Computed values

Formula; Space group; System; Theory; Result; lab value
cubic MgPt6Ag; Fm-3m; -; DFT-r2SCAN; "density 17.51 g/cm³; mean nearest-neighbor separation 2.795 Å; a-axis lattice constant 7.906 Å; ⟨d⟩ from the Ag site to its 12 NNs 2.795 Å"; -
tetragonal Ti3Mo2Cu; P4/mmm; -; DFT-r2SCAN; "density 7.209 g/cm³; mean nearest-neighbor separation 2.685 Å; a-axis lattice constant 3.176 Å; lattice parameter c 9.114 Å; ⟨d⟩ from the Cu site to its 14 NNs 2.887 Å"; -
monoclinic LaYO4; Cm; -; DFT-r2SCAN; "density 5.712 g/cm³; mean nearest-neighbor separation 2.027 Å; a-axis lattice constant 6.660 Å; length of lattice vector b 3.981 Å; lattice parameter c 6.462 Å; lattice parameter β (conventional cell) 98.01 degrees"; -
monoclinic Ba4Y3LuO10; Cm; -; DFT-HSE06; "density 5.792 g/cm³; mean nearest-neighbor separation 2.263 Å; a-axis lattice constant 8.920 Å; length of lattice vector b 16.59 Å; lattice parameter c 6.212 Å; lattice parameter β (conventional cell) 134.1 degrees"; -
trigonal Ca3Fe2PbO9; P-3m1; -; DFT-r2SCAN; "density 5.129 g/cm³; mean nearest-neighbor separation 1.980 Å; a-axis lattice constant 5.339 Å; ⟨d⟩ from the Ca site to its 12 NNs 2.691 Å"; -
full-Heusler Co2FeSn; -; -; DFT-r2SCAN; "density 9.168 g/cm³; mean nearest-neighbor separation 2.581 Å; a-axis lattice constant 5.961 Å; ⟨d⟩ from the Sn site to its 8 NNs 2.581 Å"; -
rhombohedral Ba2SrCa3As6; R32; -; DFT-HSE06; "density 4.210 g/cm³; mean nearest-neighbor separation 2.848 Å; a-axis lattice constant 8.234 Å; lattice parameter c 18.78 Å; mean bond length at the Ba site for 6-fold coordination 3.332 Å; mean bond length at the Sr site for 6-fold coordination 3.289 Å"; -
orthorhombic Hf4N4AtBr3; Fmm2; -; r²SCAN+D3(BJ); "density 7.547 g/cm³; mean nearest-neighbor separation 2.352 Å; a-axis lattice constant 7.204 Å; length of lattice vector b 8.193 Å; lattice parameter c 18.19 Å; mean bond length at the At site for 2-fold coordination 3.011 Å"; -
monoclinic Hf2TaNbS4Se4; C2/m; -; r²SCAN+D3(BJ); "density 6.730 g/cm³; mean nearest-neighbor separation 2.529 Å; a-axis lattice constant 12.16 Å; length of lattice vector b 7.080 Å; lattice parameter c 8.593 Å; lattice parameter β (conventional cell) 134.2 degrees"; -
tetragonal PdPb2; I4/mcm; -; DFT-r2SCAN; "density 12.20 g/cm³; mean nearest-neighbor separation 2.972 Å; a-axis lattice constant 6.936 Å; lattice parameter c 5.896 Å; ⟨d⟩ from the Pb site to its 15 NNs 3.434 Å"; a = 6.849, c = 5.833 Å (CuAl2 type, X-ray diffraction)
RbZnP; P63/mmc; -; DFT-r2SCAN; "density 3.856 g/cm³; mean nearest-neighbor separation 2.769 Å; a-axis lattice constant 4.081 Å; lattice parameter c 10.86 Å; ⟨d⟩ from the Rb site to its 12 NNs 3.595 Å"; -
Fe6Sn3Si2Ge; Immm; -; DFT-PBEsol; "density 8.898 g/cm³; mean nearest-neighbor separation 2.526 Å; a-axis lattice constant 4.129 Å; length of lattice vector b 5.889 Å; lattice parameter c 12.59 Å; mean bond length at the Ge site for 8-fold coordination 2.570 Å"; -
tetragonal MnCoSi4; P4/mmm; -; DFT-r2SCAN; "density 4.969 g/cm³; mean nearest-neighbor separation 2.355 Å; a-axis lattice constant 2.724 Å; lattice parameter c 10.19 Å; ⟨d⟩ from the Co site to its 8 NNs 2.376 Å"; -
monoclinic SrCa3Au4P4; C2/m; -; DFT-r2SCAN; "density 7.242 g/cm³; mean nearest-neighbor separation 2.699 Å; a-axis lattice constant 17.77 Å; length of lattice vector b 4.285 Å; lattice parameter c 7.421 Å; lattice parameter β (conventional cell) 114.7 degrees"; -
MgCd2Zn5O8; P3m1; -; DFT-r2SCAN; "density 5.698 g/cm³; mean nearest-neighbor separation 1.986 Å; a-axis lattice constant 3.302 Å; lattice parameter c 21.72 Å; ⟨d⟩ from the O site to its 4 NNs 2.031 Å"; -
tetragonal Lu6Pb3O2; I4/mmm; -; DFT-r2SCAN; "density 11.20 g/cm³; mean nearest-neighbor separation 2.517 Å; a-axis lattice constant 4.546 Å; lattice parameter c 24.45 Å; mean radius of the first coordination shell around the lutetium site 2.299 Å"; -
WAg2Cu; P4/mmm; -; DFT-r2SCAN; "density 12.56 g/cm³; mean nearest-neighbor separation 2.717 Å; a-axis lattice constant 2.717 Å; lattice parameter c 8.296 Å; ⟨d⟩ from the Ag site to its 12 NNs 2.792 Å"; -
PbMg2CdZn2Se6; Cm; -; DFT-r2SCAN; "density 5.110 g/cm³; mean nearest-neighbor separation 2.540 Å; a-axis lattice constant 15.20 Å; length of lattice vector b 4.202 Å; lattice parameter c 10.60 Å; lattice parameter β (conventional cell) 111.0 degrees"; -
hexagonal La2CdCuSi2; P-6m2; -; DFT-r2SCAN; "density 6.036 g/cm³; mean nearest-neighbor separation 2.742 Å; a-axis lattice constant 4.343 Å; lattice parameter c 8.589 Å; ⟨d⟩ from the Cd site to its 3 NNs 2.507 Å"; -
monoclinic Cs2ScAlTe4; C2; -; DFT-r2SCAN; "density 4.016 g/cm³; mean nearest-neighbor separation 2.996 Å; a-axis lattice constant 8.455 Å; length of lattice vector b 13.62 Å; lattice parameter c 6.628 Å; lattice parameter β (conventional cell) 113.2 degrees"; -
orthorhombic In3Al2P3As2; Imm2; -; DFT-r2SCAN; "density 4.346 g/cm³; mean nearest-neighbor separation 2.481 Å; a-axis lattice constant 4.106 Å; length of lattice vector b 4.106 Å; lattice parameter c 29.07 Å; ⟨d⟩ from the Al site to its 4 NNs 2.437 Å"; -
IrPdGe4; P4/mmm; -; DFT-r2SCAN; "density 9.297 g/cm³; mean nearest-neighbor separation 2.568 Å; a-axis lattice constant 4.244 Å; lattice parameter c 5.843 Å; ⟨d⟩ from the Pd site to its 8 NNs 2.588 Å"; -
ScAl2Si; I-4m2; -; DFT-r2SCAN; "density 3.220 g/cm³; mean nearest-neighbor separation 2.749 Å; a-axis lattice constant 3.888 Å; lattice parameter c 8.668 Å; ⟨d⟩ from the Sc site to its 12 NNs 2.857 Å"; -
zinc-blende boron phosphide; -; -2% biaxial strain in the (110) plane; DFT-r2SCAN; "density 3.089 g/cm³; mean nearest-neighbor separation 1.929 Å; minimum first-shell distance around P 1.929 Å; longest P bond length in the first coordination shell 1.950 Å; out-of-plane strain normal to (110) 0.507 %"; unstrained BP (F-43m): density 2.9 g/cm³
hexagonal Ba2Zn3Si; P-6m2; -; DFT-r2SCAN; "density 4.981 g/cm³; mean nearest-neighbor separation 2.844 Å; a-axis lattice constant 4.359 Å; lattice parameter c 10.11 Å; ⟨d⟩ from the Zn site to its 3 NNs 2.517 Å"; -
CsGaCdBr6; P312; -; DFT-HSE06; "density 3.835 g/cm³; mean nearest-neighbor separation 2.703 Å; a-axis lattice constant 6.959 Å; lattice parameter c 8.203 Å; ⟨d⟩ from the Ga site to its 6 NNs 2.555 Å"; -
trigonal NaLiPdF6; P312; -; DFT-r2SCAN; "density 3.715 g/cm³; mean nearest-neighbor separation 1.971 Å; a-axis lattice constant 5.127 Å; lattice parameter c 4.916 Å; ⟨d⟩ from the Na site to its 6 NNs 2.297 Å"; -
CrB-type HfNi; -; -; DFT-PBEsol; "density 12.60 g/cm³; mean nearest-neighbor separation 2.606 Å; a-axis lattice constant 3.204 Å; length of lattice vector b 9.713 Å; lattice parameter c 4.018 Å; ⟨d⟩ from the Hf site to its 7 NNs 2.655 Å"; a = 3.22, b = 9.82, c = 4.12 Å (cell quoted from ICSD entry 638689, on the paper's own axes)
trigonal SrRuIrS6; P312; -; DFT-PBEsol; "density 5.502 g/cm³; mean nearest-neighbor separation 2.414 Å; a-axis lattice constant 6.533 Å; lattice parameter c 4.680 Å; ⟨d⟩ from the S site to its 2 NNs 2.365 Å"; -
orthorhombic SnSi2; Imm2; -; DFT-r2SCAN; "density 3.934 g/cm³; mean nearest-neighbor separation 2.439 Å; a-axis lattice constant 4.106 Å; length of lattice vector b 12.33 Å; lattice parameter c 5.833 Å; ⟨d⟩ from the Sn site to its 4 NNs 2.590 Å"; -
monoclinic AgAlSnTe2S2; C2; -; DFT-r2SCAN; "density 4.684 g/cm³; mean nearest-neighbor separation 2.443 Å; a-axis lattice constant 8.437 Å; length of lattice vector b 10.84 Å; lattice parameter c 5.940 Å; lattice parameter β (conventional cell) 131.6 degrees"; -
ZnHg3S2Te2; R3m; -; DFT-r2SCAN; "density 7.081 g/cm³; mean nearest-neighbor separation 2.595 Å; a-axis lattice constant 4.339 Å; lattice parameter c 42.56 Å; ⟨d⟩ from the Zn site to its 4 NNs 2.646 Å"; -